crystal  symmetry  system  theory  calculated band gap Eg [eV]  expt.
ZnSe  -  (110) in-plane biaxial strain of +2%  mBJ  2.62  unstrained ZnSe (zincblende, F-43m): band gap 2.67 eV
ordered Al0.5In0.5P  P-4m2  -  GW (G₀W₀@PBE)  2.08  Al0.5In0.5P (alloy, F-43m): smallest direct gap 2.69 eV (film, 5 K)
B1 ZnO  -  -  LDA  0.96  ZnO (hexagonal): band gap 3.2 eV (300 K, direct)
GaAl2P2N  Cm  -  PBEsol  0.38  -
blue gold (AuIn2)  -  (001) in-plane biaxial strain of -1%  LDA+SOC  0.00  unstrained AuIn2 (Fm-3m): band gap 0 eV (a metal, no gap)
IrPt  P-6m2  -  PBEsol  0.00  -
K  Im-3m  (110) in-plane biaxial strain of -2.4%  PBEsol  0.00  unstrained K (Im-3m): band gap 0 eV (a metal, no gap)
c-BN  -  -  GW (G₀W₀@PBE)  6.06  band gap 6.0 eV (cubic)
wurtzite CdSe  P6_3mc  -  LDA  0.32  band gap 1.7 eV (300 K)
K2MgI4  I4/mmm  -  HSE06@PBE  3.43  -
TaIrNiAl  P4mm  -  PBE  0.00  -
AlNbCN  P3m1  -  AM05  0.00  -
TaTiC2  P4/mmm  1/1 superlattice  r²SCAN  0.00  -
AlSb  -  -  GW (G₀W₀@PBE)  1.64  band gap 1.6 eV (zincblende, 0 K)
Zr2TaWN2  P4mm  -  revPBE  0.00  -
cubic BAs  F-43m  +2.25% (001) biaxial strain, out-of-plane dimension fixed  mBJ  1.47  unstrained BAs (zincblende, F-43m): band gap 1.82 eV